When AlPS₄ in I4̄, tetragonal is calculated with PBEsol, the volume per atom is 21.8 Å³/atom. As measured, AlPS4 (P222) has a volume of 23.99 Å³/atom (diffraction). We ran PBEsol on Cd₄LaNaP₄ in P2/m, monoclinic and found that its volume per atom is 22.3 Å³/atom. When PdSSe in P2₁3, cubic is calculated with PET-OMAD-S (machine-learned potential), the volume per atom is 18.1 Å³/atom. When SeTe₅ in C2, monoclinic is calculated with PBE+D3(BJ), the volume per atom is 30.8 Å³/atom. When C₅GeSi₃Sn in C222₁, orthorhombic is calculated with GFN1-xTB (tight binding), the volume per atom is 11.8 Å³/atom. We ran PBEsol on Al₃CuNi in P3m1, trigonal and found that its volume per atom is 14.0 Å³/atom. We ran r2SCAN on ordered Mg₀.₂₅Zn₀.₇₅O in Pm3̄m, cubic and found that its volume per atom is 9.6 Å³/atom. We ran PET-OMat-S (machine-learned potential) on CoGePtSi in Pmc2₁, orthorhombic and found that its volume per atom is 14.2 Å³/atom. When ordered Sn₀.₅Ge₀.₅Se in Cmc2₁, orthorhombic is calculated with LDA, the volume per atom is 24.8 Å³/atom. We ran MACE-MPA-0+D3(BJ) (machine-learned potential) on Hf₃O₁₆Si₂Zr₃ in F222, orthorhombic and found that its volume per atom is 10.7 Å³/atom. When Pd2AuAgCu2Sn2 in Pm is calculated with PET-OMAD-S (machine-learned potential), the volume per atom is 16.0 Å³/atom. We ran r2SCAN on spinel CdGa₂O₄ in Fd3̄m, cubic and found that its volume per atom is 11.4 Å³/atom. We ran PBEsol on CoH₃Zr in Cmcm, orthorhombic and found that its volume per atom is 7.6 Å³/atom. When ordered Ba₀.₅Sr₀.₅Si₂ in C222₁, orthorhombic is calculated with PBE, the volume per atom is 24.5 Å³/atom. When Ta4CoNi in I422 is calculated with PBE, the volume per atom is 15.6 Å³/atom. When spinel CuRh₂S₄ is calculated with PBE, the volume per atom is 17.2 Å³/atom. Experiment gives it a volume of 16.76 Å³/atom (diffraction). When O₆Si₂Sn in C2, monoclinic is calculated with MACE-MPA-0 (machine-learned potential), the volume per atom is 14.9 Å³/atom. We ran r2SCAN on ordered LiSe₀.₇₅S₀.₂₅ in P3m1, trigonal and found that its volume per atom is 18.6 Å³/atom. When AuCuLa₂Se₄ in Pma2, orthorhombic is calculated with SevenNet-0 (machine-learned potential), the volume per atom is 25.3 Å³/atom. We ran PBE on BaO₃Ta in Pm3̄m, cubic and found that its volume per atom is 13.9 Å³/atom. When cubic GaMo₄S₈ is calculated with MACE-MPA-0 (machine-learned potential), the volume per atom is 18.3 Å³/atom. Measurements on it find a volume of 17.77 Å³/atom (diffraction). When rocksalt CdO is calculated with PBEsol, the volume per atom is 12.9 Å³/atom. Experiment gives it a volume of 12.94 Å³/atom (diffraction). When AlLa₄Lu₂O₁₂Sc in Cm, monoclinic is calculated with SevenNet-l3i5+D3(BJ) (machine-learned potential), the volume per atom is 14.1 Å³/atom. When NbW3C4 in Pm-3m is calculated with PET-MAD-S 1.6 (machine-learned potential), the volume per atom is 10.6 Å³/atom. When N₃TaW₂ in P6̄2m, hexagonal is calculated with PBEsol, the volume per atom is 10.2 Å³/atom. We ran PET-OMat-S (machine-learned potential) on C₂Hf₂N₄Ti₃Zr in Amm2, orthorhombic and found that its volume per atom is 11.1 Å³/atom. When HfN₄Ti₂Zr in R3̄m, rhombohedral is calculated with PBE, the volume per atom is 10.8 Å³/atom. We ran PET-OMat-S+D3(BJ) (machine-learned potential) on BrClHf₂N₂ in R3m, rhombohedral and found that its volume per atom is 17.5 Å³/atom. We ran PBEsol on MgO₁₂Si₄Zn₃ in C2, monoclinic and found that its volume per atom is 11.0 Å³/atom. We ran PBEsol on La₂O₆W in I4̄2m, tetragonal and found that its volume per atom is 16.3 Å³/atom. Experiment gives La2O6W (Pmn21) a volume of 15.04 Å³/atom (298 K, diffraction). We ran SevenNet-0+D3(BJ) (machine-learned potential) on KRbNiO2 in Cmcm and found that its volume per atom is 21.1 Å³/atom. We ran optB88-vdW on BaN₂ in C2/c, monoclinic and found that its volume per atom is 18.5 Å³/atom. Measurements on it find a volume of 18.37 Å³/atom (295 K, diffraction).